DFT results

According to MACE-MPA-0 (machine-learned potential), NiSb [Fm3̄m, cubic] has a ΔH_f of 0.01 eV atom⁻¹. In experiments on NiSb (P63/mmc), the formation enthalpy is -70.6 kJ/mol (give or take 0.019, at 298 K, by direct synthesis calorimetry).
According to SevenNet-l3i5+D3(BJ) (machine-learned potential), Cd₅HgSe₆ [Cm, monoclinic] (under uniaxial strain of +2.4% in the [100] direction) has an atomic volume of 29.1 Å³/atom.
At the PBE level, Au₄PO₄I [C2/m, monoclinic] (remark: doubtful: it includes the strain energy of another functional's geometry) shows a ΔH_f of 0.25 eV atom⁻¹.
According to LDA, Sc₂ZnSiO₆ [P2₁/c, monoclinic] has a conduction-band effective mass of 2.11 m_0.